With TM, we obtain for ZnPbTe2 [P-4m2] a computed bandgap of 0.18 eV.

Calculations on Fe6CoNi3 [Amm2] with DFT (PBEsol) yield a Hill-averaged Poisson ratio of 0.319, a polycrystalline longitudinal elastic wave velocity vl of 5.790 km s⁻¹, a S-wave velocity of the polycrystalline material of 2.987 km s⁻¹ and a Debye temperature (elastic) of 450.7 K.

Calculations on La4SnPb3O4 [I4mm] with rev-vdW-DF2 (remark: doubtful: it includes the strain energy of another functional's geometry) yield an E_mix (ref. LaSnO and LaPbO, both P4/nmm) of 1.908 meV per atom.

With hybrid DFT (HSE06), we obtain for RuPd5 [P-62m] (remark: without LO-TO splitting) a top zone-centre optical mode of 203 cm⁻¹.

Calculations on Hf4PdCu [P4/mmm] with DFT (PBEsol) yield an intrinsic resistivity at 300 K of 25.4 μΩ cm.

With optPBE-vdW, we obtain for VMn3Ge2C2 [P3m1] a net spin moment of 0.69 μB/atom.

With PET-OMat-S (machine-learned potential), we obtain for TaWMo4 [Cmmm] (-3% (010) biaxial strain, out-of-plane dimension fixed) a strain energy per atom of 58.11 meV per atom and a mean in-plane stress σ∥ (positive = tensile) of -20.70 GPa.

With DFT (PBEsol), we obtain for SrBe2PAs [I4mm] (remark: doubtful) a low-frequency dielectric constant of 28.5.

Measurements on unstrained PtMn (tetragonal, P4/mmm) find an ordered moment of 4.3 μB (for Mn, 290 K). Calculations on PtMn [P4/mmm] (biaxially strained by +1.5% in the (110) plane) with TM yield a density of states within about 0.4 eV of the Fermi energy of 0.471 states/eV per atom and a largest local magnetic moment (spin contribution) of 3.780 Bohr magnetons.

Calculations on BaCaAuAs [F-43m] with DFT (r2SCAN) yield an E_f of -1.06 eV atom⁻¹.

With DFT (PBEsol), we obtain for CaLaS2 [R-3m] a stiffness matrix element C13 of 55.70 GPa, a stiffness matrix element C33 of 108.4 GPa, a stiffness matrix element C44 of 59.82 GPa, a Drude plasma energy ħω_p averaged over directions of 4.096 eV, a Drude plasma frequency for light polarized in the basal plane of 4.263 eV and a Drude plasma energy ħω_p along the c axis of 3.739 eV.

With hybrid DFT (HSE06), we obtain for SrPdAuAg [I-4m2] (using the CaPdAuAg cell parameters) a density of states within about 0.2 eV of the Fermi energy of 0.203 states/eV per atom and an avg. Fermi velocity vF of 10.08 10⁵ m/s.

Calculations on AgSr2Br5 [C2/c] with DFT (r2SCAN) (remark: doubtful) yield a harmonic mean of the directional hole effective masses of 0.951 m_e.

With r2SCAN+rVV10+SOC, we obtain for MgSnF6 [Fm-3m] a computed bandgap of 6.12 eV.

In experiments on unstrained CuGaTe2 (I-42d), the band gap is 1.24 eV (at about 300 K). Calculations on chalcopyrite CuGaTe2 (+3% axial strain in the [100] direction) with DFT (r2SCAN) yield a computed lowest direct bandgap of 0.652 eV.

Calculations on Li2In [Cmcm] with HSE12 yield a density of states within about 0.2 eV of the Fermi energy of 0.212 states/eV per atom.

With EAM (force field), we obtain for Pt3Au2Cu [P-3m1] (-0.5% axial strain in the [1-100] direction) (remark: without LO-TO splitting) a top zone-centre optical mode of 229 cm⁻¹.

Calculations on HfSc3Ga4Sb4 [I4mm] (using the HfTi3Ga4Sb4 cell parameters) with hybrid DFT (HSE06) yield a computed bandgap of 0.00 eV.

Calculations on ZrCu2Ge [Fm-3m] with DFT (r2SCAN) (remark: without LO-TO splitting) yield a top zone-centre optical mode of 194 cm⁻¹.

With PET-MAD-S 1.6 (machine-learned potential), we obtain for Fr2NbSeCl5 [I4mm] (-3% axial strain in the [001] direction) a volume of 31.3 A^3/atom.

With DFT (r2SCAN), we obtain for MgCd3Zn2Se6 [P3m1] (biaxially strained by +0.8% in the (11-20) plane) a lowest Γ-point phonon frequency excluding acoustic modes (imaginary reported as negative) of 23.37 cm⁻¹.

Experiment gives unstrained VPt3 (I4/mmm) a volume of 14.58 Å³/atom (diffraction). With DFT (PBEsol), we obtain for D022 VPt3 (+0.75% axial strain in the [110] direction) a volume of 14.5 A^3/atom.

With CHGNet 0.3.0 (machine-learned potential), we obtain for ZnO (under +3.6% shear between [1-100] and [11-20]) a strain energy per atom of 1.595 meV per atom and a τ of 1.141 GPa.

Calculations on SrHN [I4mm] with OFR2 yield a conduction-band effective mass of 0.31 m_e.